Calculated properties

| Formula | Symmetry | System | lab value | Theory | Remark | Highest Γ-point phonon frequency [1/cm] |
|---|---|---|---|---|---|---|
| L12-ordered NiPt₃ | - | [110]–[001] shear strain: +2.25% | - | DFT-PBEsol | without LO-TO splitting | 215 |
| TiAgAu | I4mm | - | - | MACE-MPA-0 (machine-learned potential) | without LO-TO splitting | 213 |
| BiVNbTi | I4/mmm | (100) in-plane biaxial strain of +1% | - | HISS | without LO-TO splitting | 260 |
| CuCdLa₂Si₂ | P-6m2 | - | - | DFT-PBEsol | without LO-TO splitting | 336 |
| WVB₂ | Amm2 | at 10 GPa | - | DFT (r2SCAN) | without LO-TO splitting | 757 |
| AlBP₂ | R3m | at 8 GPa | - | DFT (r2SCAN) | without LO-TO splitting | 750 |
| MgCsRbBrCl₃ | I4mm | - | - | PBEsol+D3(BJ)+SOC | without LO-TO splitting | 292 |
| K2NiF4-type barium orthostannate | - | (001) in-plane biaxial strain of -0.8% | - | DFT-PBEsol | without LO-TO splitting | 631 |
| In₂TeS | R3m | - | - | DFT (r2SCAN) | without LO-TO splitting | 171 |
| TiMo₂Te₆ | C2/m | - | - | r2SCAN+rVV10 | without LO-TO splitting | 275 |
| WTaSi2 | P-6m2 | - | - | DFT-PBEsol | without LO-TO splitting | 424 |
| ZnHgBe₂Se₄ | Cm | - | - | DFT (r2SCAN) | without LO-TO splitting | 511 |
| MoLi₃O₃F₃ | R3 | - | - | DFT (r2SCAN) | without LO-TO splitting | 937 |
| GeSi5 | Imm2 | at 2 GPa | - | DFT-PBEsol | without LO-TO splitting | 511 |
| Al₄InN₅ | Imm2 | - | - | DFT (r2SCAN) | without LO-TO splitting | 789 |
| CuY2ScN | P4/mmm | - | - | DFT-PBEsol | without LO-TO splitting | 520 |
| Sn₂BaTl₂Te₄ | C2/m | - | - | DFT (r2SCAN) | without LO-TO splitting | 147 |
| In₄As₃Sb | P3m1 | - | - | DFT (r2SCAN) | without LO-TO splitting | 219 |
| PtRhMoTa | Pmmm | - | - | DFT-PBEsol | without LO-TO splitting | 220 |
| titania | C2/m | - | TiO2 (P42/mnm): highest zone-centre phonon = 828 cm⁻¹ (300 K, polarised Raman) | DFT-PBEsol | without LO-TO splitting | 789 |
| Pd₂LaMgSi | I-4m2 | - | - | MACE-MPA-0 (machine-learned potential) | without LO-TO splitting | 285 |
| WNbTa₄ | C2/m | (010) in-plane biaxial strain of +0.8% | - | PET-OMAD-S (machine-learned potential) | without LO-TO splitting | 198 |
| Ta₂Hf₂CN₃ | Pmmm | - | - | DFT-PBEsol | without LO-TO splitting | 683 |
| B2 cobalt aluminide | Pm-3m | (111) in-plane biaxial strain of +1% | - | HSE03 | without LO-TO splitting | 344 |
| AlBiSe | P21/m | +2.4% uniaxial strain along [010], other dimensions held | - | DFT (LDA) | without LO-TO splitting | 380 |
| Sc₂CuAsS₂ | I-4m2 | - | - | N12 | without LO-TO splitting | 353 |
| chalcopyrite magnesium silicon arsenide | I-42d | (100) in-plane biaxial strain of +0.8% | - | DFT-PBEsol | without LO-TO splitting | 386 |
| BaIn2 | Imma | -1.5% biaxial strain in the (001) plane | - | MACE-MPA-0 (machine-learned potential) | without LO-TO splitting | 132 |
| Ga₃B₂As₄Sb | Imm2 | - | - | PET-OMat-S (machine-learned potential) | without LO-TO splitting | 572 |
| Be₄SO₃ | Amm2 | (001) biaxial strain, ε∥ = +2%, ε⊥ = 0 | - | DFT (r2SCAN) | without LO-TO splitting | 882 |
| LaSr₂NaSe₄ | P2/m | (001) in-plane biaxial strain of -1% | - | DFT (r2SCAN) | without LO-TO splitting | 182 |
| AlB₄N₅ | I-4m2 | at 7.5 GPa | - | DFT-PBEsol | without LO-TO splitting | 1213 |